Simulation summary

Co2FeIn4 (I4/mmm) was studied in hybrid DFT (HSE06) (remark: doubtful: the cell isn't fully relaxed), where its V/N equals 19 Å3/atom.
Within DFT (r2SCAN), Fe2O7Sb2 (C2/m) (remark: not the ground state) is found to have a V/N of 14 Å3/atom.
Within DFT (r2SCAN), LiAgGa2Se4 (I-4) is found to have a V/N of 24 Å3/atom.
spinel CdIn2O4 (Fd-3m) (-1.2% biaxial strain in the (111) plane) was studied in DFT-PBEsol, where its V/N equals 14 Å3/atom. Experimentally, unstrained CdIn2O4 (Fd-3m) has a volume of 13.75 Å³/atom (diffraction).